DFT (r2SCAN) predicts that Ag3VS4 (P-43m) has an average volume per atom of 26.9 A^3/atom.
r2SCAN+rVV10 predicts that ZrO2 (P42/nmc) has an average volume per atom of 11.2 A^3/atom. In experiments on it, the volume is 11.13 Å³/atom (diffraction).
DFT (r2SCAN) predicts that Ag2IrGa (Amm2) has an average volume per atom of 16.1 A^3/atom.
DFT (r2SCAN) predicts that BaHfTe2 (Cmcm) has an average volume per atom of 35.9 A^3/atom.
r2SCAN+rVV10 gives Fe3Sb2 (C2/m) an average volume per atom of 17.4 A^3/atom.
r2SCAN+rVV10 predicts that PbAu2O4 (P2_1/m) (spin-unpolarized) has an average volume per atom of 17.5 A^3/atom.
r2SCAN+rVV10 gives Sn2SiO4 (I4_1/amd) an average volume per atom of 17.2 A^3/atom.
DFT (r2SCAN) gives Ba3Mn2Ni4As6 (I4/mmm) an average volume per atom of 21.2 A^3/atom.
DFT (r2SCAN) predicts that Ti3Cr3GeSiSb (P-6) has an average volume per atom of 15.7 A^3/atom.
hybrid DFT (HSE06) predicts that LaMoO3 (Pnma) has an average volume per atom of 13.1 A^3/atom.
r2SCAN+U predicts that Y4FeTaO10 (Pm) has an average volume per atom of 13.1 A^3/atom.
DFT (r2SCAN) gives TaV2In (P4/mmm) an average volume per atom of 17.1 A^3/atom.
DFT (r2SCAN) predicts that SmFeO3 (R3c) has an average volume per atom of 11.7 A^3/atom. Experiment gives SmFeO3 (Pnma) a volume of 11.63 Å³/atom (diffraction).
DFT (r2SCAN) gives TlYNbO2 (P1) an average volume per atom of 18.1 A^3/atom.
r2SCAN+rVV10 gives Sc2MgGeP4 (Pm) an average volume per atom of 20.1 A^3/atom.
r2SCAN+U predicts that MgMo2O4 (Ima2) has an average volume per atom of 12.1 A^3/atom.